Computed values

LDA run on SrCaNi5Zn5 (Cmm2) finished: volume = 14.6 Å³ per atom
GGA-PBE run on Pb2ZrSnO6 (P4mm), P4mm order with 67% unlike pairs finished: volume = 14.6 Å³ per atom
r²SCAN run on InCr2SbO8 (C2/c) finished: largest spin moment on one atom = 2.130 μB
GFN1-xTB (tight binding) run on PbSi5N8 (Pm) finished: lowest optical phonon at the zone centre (negative if imaginary) = 70.31 cm⁻¹
GGA-PBE run on YScAl2O6 (P2_1/c) finished: electron effective mass = 0.51 electron masses
GGA-PBEsol run on WGeSi (Cm), [010] axis strained uniaxially by -4.5% finished: density of states within about 0.4 eV of the Fermi level = 0.228 states/eV per atom, energy relative to the unstrained cell = 32.17 meV/atom, uniaxial stress, positive in tension = -15.88 GPa
GGA-PBEsol run on SMoO6 (P42_12) finished: volume = 13.6 Å³ per atom; vs observed: SMoO6 (C2/c): volume = 14.02 Å³/atom (diffraction)
PBE+D3(BJ) run on ordered InSe0.5S0.5 (P6_3mc) (remark: without LO-TO splitting) finished: highest zone-center phonon = 270 cm⁻¹